Benchmark for TcC4H6S4 (C2/m)

Volume: calculated: r2SCAN+rVV10 12.88 Å³/atom | lab: 14.07 Å³/atom (293 K, diffraction)